First-principles data

crystal & symmetry & case & experimental value & functional & remark & computed electronic band gap [eV] \\
\hline
Ga3Tl3SeS2Te3 & P1 & - & - & HSE12 & - & 0.9 \\
InRu2Ta & Fm-3m & - & - & hybrid DFT (HSE06) & doubtful & 0.4 \\
CuAgN2C2O2 & C2/m & - & - & HSE06+D3 & - & 3.2 \\
AuRb2As & Cmcm & - & - & RS-DDH & - & 1.9 \\
ZnCd3Mg2Te6 & P-4m2 & - & - & DD-r²SCANH & - & 2.5 \\
Si5CGe4 & R3m & - & - & hybrid DFT (HSE06) & - & 0.0 \\
stannite SnHgCu2S4 & - & - & band gap 0.83 eV (powder, UV/Vis/NIR diffuse reflectance) & hybrid DFT (HSE06) & - & 0.7 \\
ordered Ta0.25Nb0.75C & Pm-3m & - & - & DFT-PBEsol & - & 0.0 \\
MgZnTiSnO6 & R3 & - & - & DD-PBE0 & - & 5.1 \\
MgSrSb & I4/mmm & fixed CaMgSb cell & - & DFT-PBEsol & - & 0.0 \\
Ru2LaSiAs & I4mm & - & - & PBEsol+DMFT & - & 0.0 \\
SrZnAsH & P3m1 & - & - & hybrid DFT (HSE06) & - & 2.1 \\
InAg3 & P63/mmc & - & - & MS-PBEl & - & 0.0 \\
Ag2NaRbSe2 & P-3m1 & - & - & PBEsol+D3(BJ) & doubtful: the gap is so narrow that the bands may be crossed or inverted & 0.1 \\
ZrW2SSe5 & Cm & - & - & r²SCAN+rVV10 & - & 0.0 \\
AlIn2BN4 & I-4 & uniaxially strained by +2% along [110] & - & DFT-PBEsol & - & 1.4 \\
wurtzite GaP & P63mc & - & GaP (P63mc): band gap 2.19 eV (nanostructure, film, 10 K, photoluminescence excitation) & HISS & - & 2.5 \\
MoSi2-type ZnTi2 & - & - & - & SCAN & - & 0.0 \\
WNbO4 & Cmmm & - & - & hybrid DFT (HSE06) & - & 0.0 \\
AuAl & P-3m1 & 2/2 SL & AuAl (monoclinic B31, P21/m): band gap 0 eV (metallic, no gap) & WC & - & 0.0 \\
Al2GaAs3 & C2221 & fixed GaAl2P3 cell & - & DD-r²SCANH+SOC & - & 2.0 \\
VCs3O4 & Imm2 & - & - & DFT (LDA) & - & 3.8 \\
Al6N5P & P31m & - & - & DFT-PBEsol & - & 3.1 \\
Zn3CuTe4 & P-43m & +2% biaxial strain parallel to (110), zero out-of-plane strain & - & PBEsol+D3(BJ) & - & 0.0 \\
Al3Cu2Rh & Cmmm & - & - & hybrid DFT (HSE06) & - & 0.0 \\
AuCoFe3Ti & R3m & - & - & PBEsol+DMFT & - & 0.0 \\
Sc4InN5 & I4/m & - & - & DFT (LDA) & - & 0.8 \\
PtCuSrGe2 & I-4m2 & - & - & hybrid DFT (HSE06) & - & 0.0 \\
InMgBr2Cl & P4/mmm & uniaxially strained by +3% along [110] & - & revM11 & - & 8.3 \\
Ge4SSeTe2 & R3m & - & - & HSE03 & - & 0.4 \\
ordered Si0.5Ge0.125Sn0.375 & Cmm2 & under biaxial strain of +4.5% in the (001) plane & - & hybrid DFT (HSE06) & doubtful & 0.2 \\
lonsdaleite-type Sn & - & -1.5% biaxial strain parallel to (0001), zero out-of-plane strain & unstrained Sn (α (gray tin)): band gap 0.0 eV & hybrid DFT (HSE06) & - & 0.0 \\